DFT results

compound	space group	system	theory	remark	result	lab value
CsCl-type potassium bromide	-	-	PBE	-	V/N 32.9 Å^3/atom	KBr (Fm-3m): volume 35.94 Å³/atom (diffraction)
Cu₃TaSeS₃	R3m	-	r²SCAN+rVV10	doubtful: it includes the strain energy of another functional's geometry	excess enthalpy over a mechanical mixture of P4̄3m Cu₃TaSe₄ and P4̄3m Cu₃TaS₄ -2.753 meV/atom	-
BaCl₂ (barium dichloride)	-	(110) film, thickness ≈ 10 Å	PBEsol+D3(BJ)	-	electron affinity 1.46 eV	-
Li2TaNbO6	C2	-	MACE-MPA-0 (machine-learned potential)	doubtful: the cell and its end members may not have kept one structure	excess enthalpy over a mechanical mixture of C2/m LiNbO₃ and C2/m LiTaO₃ -1.624 meV/atom	-
ZrSb	-	(001) film, thickness of about 8 Å, with substitution of the outermost Sb by Pb	PBE	-	near-Fermi-level density of states (DOS, window half-width ≈ 0.2 eV) 0.841 states/eV per atom	-
Pb₃CdSeSTe₂	P1	-	PBEsol	-	formation enthalpy -0.42 eV/atom	-
NaNbO₃ (sodium metaniobate)	R3c	-	BLYP	-	theoretical band gap 2.83 eV	NaNbO3 (Pbcm): band gap 3.48 eV
Sr₂PdO₃	Immm	neutral interstitial Sr, supercell of 30 atoms	r2SCAN	-	theoretical maximum gap around the Fermi energy 0.631 eV; theoretical HOMO-LUMO gap 0.076 eV	-
AuBi₂	Fm3̄m	(111)-oriented surface, 4.1 Å thin film	PBE	-	near-Fermi-level density of states (DOS, window half-width ≈ 0.2 eV) 0.624 states/eV per atom	-
InGaSe2	R3m	sheet, 3 layers	LDA	doubtful	electron affinity 5.21 eV	-
CGeSi₄	Imm2	(010)-oriented surface, 7.2 Å thin film	PET-MAD-S 1.6 (machine-learned potential)	-	surface formation energy 1.31 J/m^2	-
spinel CdCr2S4	Fd-3m	-	LDA	-	maximum local spin moment 2.919 μ_B	ordered moment 3 μB (normal cubic spinel, single crystal, for Cr, 2 K, SQUID magnetometry)